{"compound": "CoRh₂Mo", "space_group": "#139", "method": "PBEsol", "mean atomic volume [Å³/atom]": 13.1}
{"compound": "Ga₃BNAs₃", "space_group": "#8", "method": "PET-OMat-S (machine-learned potential)", "mean atomic volume [Å³/atom]": 18.2}
{"compound": "Co₆Mn₅Ge", "space_group": "#71", "method": "r2SCAN", "mean atomic volume [Å³/atom]": 11.5}
{"compound": "AlGa₂NiRu₂Ti₂Hf", "space_group": "#38", "method": "PET-OMat-S (machine-learned potential)", "mean atomic volume [Å³/atom]": 15.4}
{"compound": "Sn₃PtSr", "space_group": "#42", "method": "PBEsol", "mean atomic volume [Å³/atom]": 25.8}
{"compound": "Pd₃Te₂", "space_group": "#155", "method": "PBEsol", "mean atomic volume [Å³/atom]": 20.8}
{"compound": "molybdenum oxide tetrachloride", "space_group": "#79", "method": "rev-vdW-DF2", "mean atomic volume [Å³/atom]": 22.9}
{"compound": "cobalt phosphosulphide", "space_group": "#14", "method": "SevenNet-l3i5 (machine-learned potential)", "mean atomic volume [Å³/atom]": 13.5}
{"compound": "In4Al4N2As3P3", "space_group": "Cm", "method": "r2SCAN", "mean atomic volume [Å³/atom]": 20.9}
{"compound": "Ga₂Au₂Y", "space_group": "#139", "method": "PET-MAD-S 1.6 (machine-learned potential)", "mean atomic volume [Å³/atom]": 19.6}
{"compound": "Au₂NiLa₂", "space_group": "#12", "method": "r2SCAN", "mean atomic volume [Å³/atom]": 24.2}
{"compound": "CuIrPt2Ni4Al8", "space_group": "C2/m", "method": "HSE06", "mean atomic volume [Å³/atom]": 12.9}
{"compound": "AlPbPt₆", "space_group": "#123", "method": "revTPSS", "mean atomic volume [Å³/atom]": 15.7}
{"compound": "Li2ZnGeO4", "space_group": "Pmn21", "method": "r2SCAN+rVV10", "mean atomic volume [Å³/atom]": 10.6}
{"compound": "Ga₂Zn₃MgP₂N₈", "space_group": "#1", "method": "r2SCAN", "mean atomic volume [Å³/atom]": 10.7}
{"compound": "NbAsSe₅", "space_group": "#11", "method": "r2SCAN+D3(BJ)", "mean atomic volume [Å³/atom]": 22.8}
{"compound": "tantalum dioxide fluoride", "space_group": "#74", "method": "HSE06", "mean atomic volume [Å³/atom]": 15.1}
{"compound": "Ti4Si5Ge3", "space_group": "Cm", "method": "PBEsol", "mean atomic volume [Å³/atom]": 14.6}
{"compound": "CoIr", "space_group": "#62", "method": "r2SCAN", "mean atomic volume [Å³/atom]": 12.6}
{"compound": "BiInSc₄N₂", "space_group": "#38", "method": "PET-OMAD-S (machine-learned potential)", "mean atomic volume [Å³/atom]": 17.0}
{"compound": "CdSnSTe", "space_group": "#59", "method": "PBEsol", "mean atomic volume [Å³/atom]": 25.3}
{"compound": "MnAu6Cd2", "space_group": "C2/m", "method": "PBEsol", "remark": "not the ground state", "mean atomic volume [Å³/atom]": 17.2}
{"compound": "TiAg₂MgS₄", "space_group": "#82", "method": "PBEsol", "mean atomic volume [Å³/atom]": 21.9}
{"compound": "Ni₃Co₂", "space_group": "#139", "method": "PET-OMat-S (machine-learned potential)", "mean atomic volume [Å³/atom]": 10.8}
{"compound": "RuMnTa₂", "space_group": "#123", "method": "MACE-MPA-0 (machine-learned potential)", "mean atomic volume [Å³/atom]": 15.0}
{"compound": "C15 Co₂Nb", "space_group": "#227", "method": "PBEsol", "mean atomic volume [Å³/atom]": 12.2, "experiment": "volume = 12.95 Å³/atom (diffraction)"}
{"compound": "CrNaK₂F₆", "space_group": "#225", "method": "r2SCAN", "mean atomic volume [Å³/atom]": 14.0, "experiment": "volume = 14.17 Å³/atom (293 K, diffraction)"}
{"compound": "TaAl₂NaO₆", "space_group": "#148", "method": "SevenNet-0 (machine-learned potential)", "mean atomic volume [Å³/atom]": 11.3}
{"compound": "Co₂BaF₆", "space_group": "#162", "method": "HSE06", "mean atomic volume [Å³/atom]": 15.8}
{"compound": "LaAu2ZnGa", "space_group": "I-4m2", "method": "PBEsol", "mean atomic volume [Å³/atom]": 20.5}
{"compound": "YBa₄O₅", "space_group": "#79", "method": "r2SCAN", "mean atomic volume [Å³/atom]": 19.6}
{"compound": "La4PS3", "space_group": "I4/mmm", "method": "PBEsol", "mean atomic volume [Å³/atom]": 25.0}